Simulation summary

DFT-PBE gives MoTi2TaCN3 (P3m1) (same cell size and shape as TaMoW2CN3) a total magnetic moment per atom of 0.17 μB/atom.

DFT (LDA) predicts that MnSe (P6$_{3}$/mmc, #194) (remark: not the ground state) has a total magnetic moment per atom of 1.41 μB/atom.

DFT (LDA) predicts that D03 Fe$_{3}$Al has a total magnetic moment per atom of 1.33 μB/atom. When Fe3Al (Fm-3m) is measured, the saturation moment per atom is 1.3 μB.

PBE+U predicts that a freestanding sheet of NiBrI has a total magnetic moment per atom of 0.67 μB/atom.

DFT-r2SCAN predicts that PdNiAg$_{2}$ (Pmmm, #47) (ε$_{biax}$ = +1.6% in the (010) plane, all other strains zero) has a total magnetic moment per atom of 0.22 μB/atom.

DFT-PBEsol gives MnFeCoNi$_{5}$ (Pmm2, #25) ((001) in-plane biaxial strain of +2.4%) a total magnetic moment per atom of 1.30 μB/atom.

DFT-r2SCAN predicts that Rh$_{3}$O$_{4}$ (Fd$\bar{3}$m, #227) has a total magnetic moment per atom of 0.00 μB/atom.

DFT (LDA) gives LaCrGe$_{3}$ (P6$_{3}$/mmc, #194) (ε$_{biax}$ = -3% in the (0001) plane, all other strains zero) a total magnetic moment per atom of 0.23 μB/atom. In the lab, unstrained LaCrGe3 (hexagonal, P63/mmc) shows a saturation moment per atom of 0.25 μB.

DFT-PBEsol gives Hf$_{2}$TiVO$_{8}$ (Cm, #8) (ε_[001] = -1.5%, uniaxial) a total magnetic moment per atom of 0.08 μB/atom.

DFT-r2SCAN gives ZrVCN (P4/mmm, #123) (lattice fixed to that of ZrNbCN) (remark: doubtful) a total magnetic moment per atom of 0.33 μB/atom.

LAK gives BiFeO$_{3}$ (R3m, #160) a total magnetic moment per atom of 0.99 μB/atom. As measured, BiFeO3 (perovskite) has a saturation moment per atom of 0.01 μB (in a saturating field, 5 K, weak ferromagnetism of canted antiferromagnet, epitaxial film, SQUID magnetometry).

LAK predicts that Ti$_{2}$NTe (Pmm2, #25) (lattice fixed to that of Hf$_{2}$NTe) has a total magnetic moment per atom of 0.26 μB/atom.

PW91 predicts that FeGa$_{2}$Te$_{4}$ (P$\bar{4}$2m, #111) ((001) in-plane biaxial strain of +2%) has a total magnetic moment per atom of 0.00 μB/atom.

DFT-r2SCAN gives MnCu$_{2}$Ti$_{2}$F$_{14}$ (Cm, #8) a total magnetic moment per atom of 0.26 μB/atom.

DFT-PBE predicts that NbFe (Cmmm, #65) (remark: not the ground state) has a total magnetic moment per atom of 0.79 μB/atom.

r²SCAN+rVV10 gives AgFeO$_{2}$ (Cmcm, #63) (ε_[100] = +3%, uniaxial) a total magnetic moment per atom of 0.00 μB/atom.